Calculated properties

At the PBEsol level, Cs2Cd2SSe2 (C2/m) (-2% biaxial strain in the (100) plane) shows a volume per atom of 31.8 Å^3/atom.
At the r2SCAN level, CuSnBi (F-43m, no. 216) shows a volume per atom of 24.3 Å^3/atom.
At the r2SCAN level, CdZn4Te5 (P3m1, no. 156) (under biaxial strain of -2% in the (0001) plane) shows a volume per atom of 29.0 Å^3/atom.
At the PBEsol level, Ta2WO8 (Cm, no. 8) (under biaxial strain of +1.5% in the (001) plane) shows a volume per atom of 14.1 Å^3/atom.
At the r2SCAN+rVV10 level, SnGeSeTe (P21/m, no. 11) shows a volume per atom of 28.2 Å^3/atom.
According to r2SCAN, SnGeO4 (P2/c, no. 13) has a volume per atom of 10.4 Å^3/atom.
At the LDA level, Ba3Y (P-6m2, no. 187) shows a volume per atom of 43.5 Å^3/atom.
Experimentally, KMgBO3 (P213) has a volume of 13.30 Å³/atom (295 K, diffraction). At the SevenNet-0 (machine-learned potential) level, KMgBO3 (C2/c) shows a volume per atom of 12.1 Å^3/atom.
At the rVV10 level, BiSbSTeSe (Cm, no. 8) (under biaxial strain of -1% in the (100) plane) shows a volume per atom of 30.1 Å^3/atom.
According to optB88-vdW, CsCl2 (I4/mmm, no. 139) (-1.5% [100] uniaxial strain) has a volume per atom of 37.1 Å^3/atom.
According to MS-PBEl, Ir3Si2 (P-3m1, no. 164) has a volume per atom of 14.0 Å^3/atom.
At the optB88-vdW level, CaMgAu2 (C2/m, no. 12) shows a volume per atom of 21.7 Å^3/atom.
At the PBEsol level, TaPdSi (P-62m, no. 189) shows a volume per atom of 14.8 Å^3/atom.
Experiment gives SiO2 (P42/mnm) a volume of 7.75 Å³/atom (diffraction). At the PET-OMat-S (machine-learned potential) level, stishovite (SiO2) shows a volume per atom of 8.1 Å^3/atom.
At the r2SCAN level, RbSbTe2 (R-3m) shows a volume per atom of 37.7 Å^3/atom.
According to HISS+SOC, NbWSiC3 (P3m1) has a volume per atom of 12.1 Å^3/atom.